{"formula": "ordered Mo0.5W0.5Ir3Ge4", "sg": "R3, No. 146", "case": "12 GPa", "xc": "DFT-r2SCAN", "electronic density of states near the Fermi level (within about 0.4 eV) [states/eV per atom]": 0.464}
{"formula": "NaTbTe2", "sg": "R-3m", "xc": "DFT-PBEsol", "largest local magnetic moment (spin contribution) [μB]": 5.729}
{"formula": "ordered Hf0.5Zr0.5IrCoCd", "sg": "P-4m2, No. 115", "case": "with the lattice vectors of HfZrIr2Co2In2", "xc": "DFT-PBEsol", "elastic stiffness coefficient c33 [GPa]": 211.3, "elastic stiffness coefficient c44 [GPa]": 89.46, "ν_H": 0.349, "longitudinal wave velocity of the polycrystalline aggregate [km/s]": 4.395, "polycrystalline transverse sound velocity [km/s]": 2.115, "θ_D from the mean sound velocity [K]": 281.1}
{"formula": "GaCo2Fe", "sg": "Fm-3m, No. 225", "case": "3 GPa", "xc": "DFT (LDA)", "atomic volume [Å^3/atom]": 10.7, "observed": "GaCo2Fe (Fm-3m) at ambient pressure: volume 11.80 Å³/atom (diffraction)"}
{"formula": "InGaMgO4", "sg": "R3m", "case": "-0.8% biaxial strain in the (0001) plane", "xc": "DFT-r2SCAN", "(0001) out-of-plane strain [%]": 0.730}
{"formula": "TaNbAsBi", "sg": "Cm, No. 8", "xc": "PET-MAD-S 1.6 (machine-learned potential)", "enthalpy of formation [eV atom⁻¹]": -0.16}
{"formula": "Al5Ni3RhRu", "sg": "P4mm, No. 99", "xc": "MS1", "atomic volume [Å^3/atom]": 12.4}
{"formula": "Pt3ScGe", "sg": "P4mm, No. 99", "xc": "HISS", "atomic volume [Å^3/atom]": 17.9}
{"formula": "C3H9ClSi", "sg": "P21/m, No. 11", "case": "4 GPa", "xc": "DFT (LDA)", "hole conductivity effective mass (directional harmonic mean) [mₑ]": 1.432}
{"formula": "Ga2B2NAs3", "sg": "Amm2", "xc": "optB88-vdW", "electronic density of states near the Fermi level (within about 0.2 eV) [states/eV per atom]": 0.131}
{"formula": "MgBi2O6", "sg": "C2/m", "xc": "DFT-r2SCAN", "remark": "doubtful: the average over energy may be far from the value at the Fermi level itself, and can even change the other way", "electronic density of states near the Fermi level (within about 0.2 eV) [states/eV per atom]": 0.227}
{"formula": "Ta2Pb", "sg": "I4/mmm", "xc": "PET-OMat-S (machine-learned potential)", "bulk modulus [GPa]": 138}
{"formula": "Mn3Cu2IrSi6", "sg": "C2/m", "xc": "SevenNet-0 (machine-learned potential)", "atomic volume [Å^3/atom]": 12.0}
{"formula": "SnTiS2Se2", "sg": "Cm, No. 8", "case": "-2.4% uniaxial deformation along [010], cell otherwise fixed", "xc": "TM", "computed band gap E_g [eV]": 0.00}
{"formula": "carbon diselenide", "sg": "P42/mnm, No. 136", "xc": "HSE06+D3", "conduction-band effective mass [mₑ]": 1.22}
{"formula": "PbGaAlZnLa", "sg": "P4mm, No. 99", "case": "with the lattice vectors of LaZnAlGaGe", "xc": "DFT-r2SCAN", "computed band gap E_g [eV]": 0.00}